Calculations on Ti2WNbO8 (P2/m) (-1% biaxial strain in the (010) plane) with DFT-PBEsol yield a DOS within ~0.4 eV of EF of 0.508 states/eV per atom, an E_strained − E_unstrained of 3.249 meV/atom and a mean in-plane stress σ∥ (positive = tensile) of -4.128 GPa.
With MACE-MPA-0 (machine-learned potential), we obtain for W3TaC2N2 (Pmm2) a mean atomic volume of 10.4 Å³ per atom.
Calculations on ZnMgSe2 (P3m1) with DFT-PBE yield a calculated minimum direct band gap of 1.552 eV.
With HSEsol, we obtain for a 2D sheet of titanous fluoride (+1% biaxial strain in its plane) (remark: doubtful: this k-mesh is coarse for a metal) a VBM depth below vacuum of 6.79 eV.
Calculations on scandium sesquioxide (Pna2_1) with DFT-PBEsol yield a calculated energy gap of 4.22 eV. Measurements on Sc2O3 (cubic, Ia-3) find a band gap of 6.0 eV.
Calculations on a 2D sheet of Sb2SeTe2 (+1% uniaxial strain along a shortest lattice vector, other dimensions held) with DFT-PBEsol yield a wavenumber of the lowest-lying optical phonon at the Brillouin zone centre (negative if imaginary) of 50.10 1/cm.
Calculations on cubic tungstia (-1% biaxial strain in the (110) plane) with DFT-PBEsol (remark: without LO-TO splitting) yield a maximum zone-center phonon frequency (no LO-TO splitting) of 635 1/cm.
Calculations on cubic BaSnO3 (Pm-3m) (-1.2% biaxial strain in the (110) plane) with DFT-PBE yield a mean atomic volume of 14.3 Å³ per atom. When unstrained BaSnO3 (Pm-3m) is measured, the volume is 13.87 Å³/atom (diffraction).